{"formula": "YCuZnP2", "sg": "#156", "xc": "DFT-PBE", "volume [A^3/atom]": 18}
{"formula": "NiPdAgSn", "sg": "#123", "case": "m/n superlattice, m = 2, n = 2", "xc": "DFT-PBE", "volume [A^3/atom]": 16}
{"formula": "wurtzite InAs", "sg": "P63mc", "xc": "SevenNet-0 (machine-learned potential)", "volume [A^3/atom]": 30, "lab value": "InAs (F-43m): volume 27.79 Å³/atom (diffraction)"}
{"formula": "TiPtSe2Te2", "sg": "#156", "case": "m/n superlattice, m = 2, n = 2", "xc": "DFT-PBEsol", "volume [A^3/atom]": 23}
{"formula": "TaNbN2", "sg": "#25", "case": "m/n superlattice, m = 2, n = 2", "xc": "MACE-MPA-0 (machine-learned potential)", "volume [A^3/atom]": 11}
{"formula": "NaBiTeSe", "sg": "#156", "case": "m/n superlattice, m = 1, n = 1", "xc": "DFT-r2SCAN", "volume [A^3/atom]": 37}
{"formula": "TaNbC2", "sg": "#187", "xc": "PET-MAD-S 1.6 (machine-learned potential)", "volume [A^3/atom]": 12}
{"formula": "Mn2AsP", "sg": "#14", "case": "m/n superlattice, m = 2, n = 2", "xc": "DFT-PBEsol", "volume [A^3/atom]": 12}